Within DFT (PBE), AgLi2 in P6/mmm, #191 (at the lattice parameters of Li2Pd) is found to have a lowest optical phonon at the zone centre (negative if imaginary) of -93.26 cm⁻¹.

CuGa3Gd2 in P6_3/mmc, #194 was studied in PBE+U, where its magnetic moment equals 2.5 μB per atom.

Within DFT (PBE), CsCl-type cobalt aluminide (-1% (001) biaxial strain) is found to have a lowest optical phonon at the zone centre (negative if imaginary) of 333.3 cm⁻¹.

TiCu in P-6m2 (-0.8% biaxial strain in the (0001) plane) was studied in DFT (LDA), where its density of states within about 0.2 eV of the Fermi level equals 0.937 states/eV per atom, its mean Fermi velocity equals 3.226 10⁵ m/s and its energy relative to the unstrained cell equals 0.989 meV/atom.

AlCo2Rh in P2/m, #10 (at the lattice parameters of IrRhCo2) was studied in DFT (PBEsol), where its magnetic moment equals 0.9 μB per atom.

Within MACE-MPA-0 (machine-learned potential), ordered Hg0.5Zn0.5S0.5Se0.5 in R3m, #160 is found to have a lowest optical phonon at the zone centre (negative if imaginary) of 36.29 cm⁻¹.

FeRuTa2 in P4/mmm, #123 was studied in MACE-MPA-0 (machine-learned potential), where its lowest optical phonon at the zone centre (negative if imaginary) equals 87.32 cm⁻¹.

Within DFT (PBEsol), AlC2V in P3m1, #156 is found to have a lattice constant a of 3.398 Å, a lattice constant c of 8.363 Å, a density of 4.049 g/cm³ and a mean distance to the nearest neighbour of 1.974 Å.

HfTiGeSi3 in C2 (+1% uniaxial strain along [100]) was studied in PET-OMAD-S (machine-learned potential), where its volume equals 15 Å³ per atom.

Pt4Ni4Ge3Ti5 in Pm was studied in RPBE (remark: doubtful: it includes the strain energy of another functional's geometry), where its formation energy equals -0.5 eV per atom.

Within DFT (PBEsol), ScGaN2 in P3m1 (+4.5% biaxial strain in the (11-20) plane, other dimensions held) is found to have a mean distance to the nearest neighbour of 2.034 Å, a shortest distance from Ga to its first shell of neighbours of 1.997 Å and a longest distance from Ga to its first shell of neighbours of 2.113 Å.

Within DFT (PBEsol), cesium silver indium chloride double perovskite in Fm-3m, #225 is found to have a volume of 28 Å³ per atom. In the lab, Cs2AgInCl6 (Fm-3m) shows a volume of 28.68 Å³/atom (213 K, diffraction).

Within DFT (PBE), ordered PbS0.2Te0.8 in I4/mmm, #139 is found to have a volume of 34 Å³ per atom.

barium titanate (BaTiO3) in Amm2, #38 was studied in DFT (PBE), where its formation energy equals -3.1 eV per atom. Experiment gives BaTiO3 (P4mm) a formation enthalpy of -3.4405 eV/atom (298 K).

Within DFT (PBE), CuNiPdSn in F-43m, #216 (at the lattice parameters of CuPdNiGa) is found to have a mean distance to the nearest neighbour of 2.572 Å and a mean distance from the Sn site to its 8 nearest neighbours of 2.572 Å.

Within DFT (PBE), a free-standing 2D crystal of ClScTe (at the lattice parameters of GaTeCl) is found to have a mean distance to the nearest neighbour of 2.451 Å, a height between the outermost atoms of 6.464 Å and a mean distance from the Sc site to its first shell of neighbours of 2.271 Å.

ordered TiTa0.5Nb0.5Si4 in Cm, #8 was studied in DFT (PBE) (remark: doubtful: it includes the strain energy of another functional's geometry), where its formation energy equals -0.4 eV per atom.

ordered Sn0.4Si0.6 in C2/m, #12 was studied in DFT (PBEsol), where its calculated smallest direct gap equals 0.208 eV.

Within PET-MAD-S 1.6 (machine-learned potential), Ge3S2Te in P-3m1, #164 (remark: without LO-TO splitting) is found to have a highest zone-center phonon of 228 cm⁻¹.

BeCd3S2Se2 in P3m1 (+0.5% biaxial strain in the (11-20) plane) was studied in DFT (PBEsol), where its lattice constant a equals 4.037 Å, its lattice constant c equals 13.52 Å, its density equals 4.973 g/cm³, its mean distance to the nearest neighbour equals 2.408 Å, its shortest distance from S to its first shell of neighbours equals 2.076 Å and its longest distance from S to its first shell of neighbours equals 2.516 Å.

Within GLLB-SC, O5TaV in P2/m, #10 (+2% (001) biaxial strain) (remark: doubtful) is found to have a hole mass (harmonic mean over directions) of 9.316 m_e.

Within AM05, Li2AgBi in F-43m is found to have a formation energy of -0.4 eV per atom.

Within LAK, ThPd2Si2 in I4/mmm (+1.6% biaxial strain in the (001) plane) is found to have a density of states within about 0.2 eV of the Fermi level of 0.408 states/eV per atom.

Within AM05, barium aluminum niobate (Ba2AlNbO6) in Fm-3m, #225 is found to have a hole mass (harmonic mean over directions) of 1.146 m_e, a shear modulus (Hill average) of 112.0 GPa, a Young's modulus (Hill average) of 277.2 GPa, a Poisson's ratio (Hill average) of 0.237 and a longitudinal speed of sound in a polycrystal of 7.095 km/s.

A free-standing 2D crystal of BiSb3Se6 was studied in DFT (PBE) (remark: doubtful), where its ionization energy equals 5.2 eV.

Se4Te2Zr3 in P3m1, #156 was studied in rVV10, where its density equals 5.601 g/cm³, its mean distance to the nearest neighbour equals 2.770 Å, its lattice constant a equals 3.880 Å, its lattice constant c equals 19.21 Å and its mean distance from the Zr site to its 6 nearest neighbours equals 2.796 Å.

Within DFT (r2SCAN), tetragonal tungsten trioxide in P4/nmm, #129 (-3% (001) biaxial strain) is found to have a lowest optical phonon at the zone centre (negative if imaginary) of -168.1 cm⁻¹.

Within HSE03, ordered Mg0.75Zn0.25O in Pm-3m, #221 is found to have a calculated smallest direct gap of 5.005 eV.

SnGeSi2O8 in Imm2 (at 15 GPa) was studied in HSE06@PBE, where its calculated smallest direct gap equals 5.173 eV.

Within DFT (PBE), face-centered cubic molybdenum is found to have a density of states within about 0.2 eV of the Fermi level of 1.300 states/eV per atom and a mean Fermi velocity of 5.314 10⁵ m/s.

InAl2PAs2 in I-4m2 was studied in DFT (r2SCAN), where its lattice constant a equals 4.062 Å, its lattice constant c equals 17.26 Å, its density equals 4.077 g/cm³, its mean distance to the nearest neighbour equals 2.460 Å, its shortest distance from As to its first shell of neighbours equals 2.454 Å and its longest distance from As to its first shell of neighbours equals 2.604 Å.

A sheet of PbGeCTe (+2% biaxial strain in its plane) was studied in rSCAN, where its density of states within about 0.2 eV of the Fermi level equals 0.233 states/eV per atom and its mean in-plane stress, positive in tension equals 4.420 N/m.